Calculated properties

compound	symmetry	case	observed	functional	remark	result
CdGeN2	-	(010) film, about 14 Å thick (on the ordered crystal's own axes), with Mg for the outermost Cd	-	r²SCAN	-	calculated lowest direct band-gap energy E_dir 1.477 eV
Ge3Si3C8	R3m	-	-	PET-OMAD-S (machine-learned potential)	-	incompressibility 203 GPa
intermetallic CaZn3Ga	I4mm	-	-	PBEsol	without LO-TO splitting	highest phonon wavenumber at q = 0 (without LO–TO splitting) 219 cm-1
tantalum titanium carbide Ta4TiC5	R-3m	-	-	HSE12s	-	density of states within about 0.4 eV of the Fermi energy 0.257 states/eV per atom
strontium gallium silicide SrGaSi	P-6m2	-	-	HSE12s	-	calculated Eg 0.00 eV
1T-SiTe2	P-3m1	-	-	LDA	-	cell volume per atom 26.9 Å^3/atom
scandium indium aluminum nitride ScIn2Al2N5	Cm	neutral In monovacancy (V_In) (site 1 of 2), 30 atoms per supercell	-	r²SCAN	-	mean outward NN displacement Δr around the defect 0.108 Å; largest displacement of a host atom 0.130 Å
Al3PAs2	C2	neutral P monovacancy (V_P), supercell size: 48 atoms, reference: pure elements	-	r2SCAN+rVV10	doubtful: it includes the strain energy of another functional's geometry	E_f 4.67 eV
intermetallic RuGa2	Fddd	-	formation enthalpy = -123 kJ/mol (powder, high-temperature direct synthesis calorimetry)	HSE06	doubtful: it includes the strain energy of another functional's geometry	formation energy per atom -0.56 eV/atom
Pt3VS2Se6	-	Rh dopant on a Pt site (Rh_Pt) (site 3 of 3) in a sheet, 11.1% Rh doping	-	HISS	doubtful	calculated widest band gap in the vicinity of the Fermi level 0.914 eV; calculated electronic gap between occupied and empty levels 0.559 eV
intermetallic AuAg2	I41/amd	neutral Ag monovacancy (V_Ag) (next to 8 Ag and 4 Au), 24 atoms per supercell	-	PBEsol	doubtful: it relaxed to a cell whose proportions differ from the given one's by over 8%	density of states within about 0.4 eV of the Fermi energy 0.308 states/eV per atom
Zr6CN2	P-31m	neutral N monovacancy (V_N), supercell size: 27 atoms, reference: pure elements	-	HSE06	doubtful: it includes the strain energy of another functional's geometry	E_f 4.18 eV
(110) intermetallic RhCu4Al5 surface	P4/m	9.3-Å-thick slab	-	r²SCAN	-	WF 4.26 eV
titanium tungsten boride TiWB2	Pmc21	(010) surface, 13.4-Å-thick slab	-	BLYP	-	density of states within about 0.2 eV of the Fermi energy 0.403 states/eV per atom
SrHf2N3	Immm	neutral Sr vacancy, 30-atom cell	-	r²SCAN	-	density of states within about 0.4 eV of the Fermi energy 0.221 states/eV per atom
ReMo3S6Te2	Pmm2	-	-	GAM	-	density of states within about 0.4 eV of the Fermi energy 0.292 states/eV per atom
potassium telluride K2Te3	Pnma	Ra dopant on a K site (Ra_K), 1 out of 16	-	r²SCAN	-	length of lattice vector a 16.27 Å; length of lattice vector b 10.13 Å; lattice constant c 4.763 Å; ⟨d⟩ from the doped site to its 8 NNs 3.684 Å; relative change in volume per atom 0.980 %
(001) intermetallic Sc5Co2 surface	C2/c	15.8-Å-thick slab	-	PBEsol	-	calculated Eg 0.00 eV
(110) intermetallic MoCr surface	Pm-3m	6.3-Å-thick slab	-	HSE12s	doubtful: it includes the strain energy of another functional's geometry	γ_surf 3.71 J/m²
GdNi2Pd2In	Imm2	-	-	PBEsol	-	net magnetization 1.16 μB/atom
Ga2Mg2S2Se3	-	2D slab	-	LDA	-	ionization energy 5.12 eV
plutonium oxide PuO	R-3m	neutral O monovacancy (V_O), 28 atoms per supercell	-	r²SCAN	-	total spin moment per cell 0.003 μB; largest local magnetic moment (spin contribution) 4.593 μB
intermetallic VPt3Zn2	P4/mmm	-	-	r²SCAN	-	cell volume per atom 14.1 Å^3/atom
barium copper oxide Ba2Cu3O5	Immm	(010) surface, 7.9-Å-thick slab	-	HISS	-	WF 4.32 eV